Calculated properties

compound, space group, system, experiment, functional, volume [Å³/atom]
MgIrGa, I4mm, (001) plane strained biaxially by +1%, -, PBEsol, 15
TiGeSi, Fdd2, -, -, r2SCAN+rVV10, 15
Mg8Cu2AlZn, P422, -1% uniaxial strain along [001], -, SevenNet-l3i5 (machine-learned potential), 19
lutetium orthoaluminate (LuAlO3), R-3c, -, -, SevenNet-0 (machine-learned potential), 10
Te2Se, P63mc, +1% uniaxial strain parallel to [1-100], -, HSE06+D3, 30
ordered Rb0.5Cs0.25K0.25AgTe, C2/m, -, -, r2SCAN+SOC, 35
ZrAgZn4, F-43m, -, -, HSE06, 16
AlTiPt6, P4/mmm, -, -, r2SCAN+SOC, 15
Pb2HfGeN4, Cm, -, -, CAM-B3LYP, 16
Ca3MgSe4, P-43m, -, -, PBEsol, 32
ordered In0.5Ga0.5Te0.25Se0.5S0.25, Cm, -, -, r2SCAN+rVV10, 28
TiSi3C4, R3m, -, -, r2SCAN, 11
Ba2Rh2Si, R-3m, -, -, r2SCAN, 30
FeAu3, Pmmn, -, -, HSE06, 17
Rb2ZrCl2Br4, C2/m, -2% uniaxial strain parallel to [010], -, PBEsol, 31
MgCuNiAl, F-43m, -, -, LDA, 13
TiSe, P-6m2, -, TiSe (P63/mmc): volume 17.06 Å³/atom (diffraction), GFN1-xTB (tight binding), 18
HfTiC, Pmn21, -, -, PET-OMat-S (machine-learned potential), 15
ordered In2.5Ga0.5S4, I-4, +1% uniaxial strain parallel to [110], -, r2SCAN+D3(BJ)-ATM, 23
La2AgSi3, P-6m2, -, -, MS1, 22
ordered AlSb0.75As0.25, R-3m, -, -, PBEsol, 22
Cu2ZnSiS2Se2, C2, -, -, HSE06, 20
ordered SrTe0.25S0.75, Pm-3m, -, -, PET-OMat-S+D3(BJ) (machine-learned potential), 29
Zn2HgSbI3, Pm, -, -, LDA, 35